Simulation summary

Crystal & Space group & System & Functional & Remark & Volume [Å³ per atom] & measured \\
\hline
AlCo₂Ti & P4/mmm & - & LDA & doubtful & 11.6 & - \\
FePd₂Co & Cm & - & PBE & - & 13.6 & - \\
Ge₃As₄ & P4̄3m & - & r2SCAN+SOC & - & 23.3 & - \\
Te₂SO₉ & Cmmm & - & PBE & - & 13.6 & - \\
alpha-Bi2O3 & P21/c & -3% biaxial strain in the (010) plane & PBEsol & - & 15.8 & unstrained Bi2O3 (P21/c): volume = 16.47 Å³/atom (diffraction) \\
alpha-Ti₃C₂Si & - & -0.5% strain applied along the [11̄00] axis & PBEsol & - & 11.7 & unstrained Ti3C2Si (P63/mmc): volume = 12.06 Å³/atom (diffraction) \\
RuGe & Pm3̄m & +2.4% strain applied along the [001] axis & PBE & - & 14.4 & - \\
Sr2CaO3 & P-3m1 & - & SevenNet-0 (machine-learned potential) & - & 16.5 & - \\
ReTaSe₄ & P6̄m2 & - & optB88-vdW & - & 22.1 & - \\
ordered Ge₀.₆₂₅Si₀.₃₇₅ & P3m1 & pressure: 6 GPa & Tersoff (force field) & - & 20.3 & - \\
Mo₃Ta & P4/mmm & - & EAM (force field) & - & 16.1 & - \\
EuGeS3 & P-1 & - & PBE+U & - & 26.5 & - \\
ordered Si₀.₅Ge₀.₅ & P3m1 & +2.4% strain applied along the [112̄0] axis & SCAN & - & 21.6 & - \\
gamma-In₂S₃ & - & ε_biax = +1% in the (0001) plane & PBE+D3(BJ) & - & 22.8 & unstrained In2S3 (R-3c): volume = 21.83 Å³/atom (diffraction) \\
B2 ZrCu & - & - & revPBE & - & 17.8 & - \\
TaNbN2 & P-6m2 & - & r2SCAN & - & 10.8 & - \\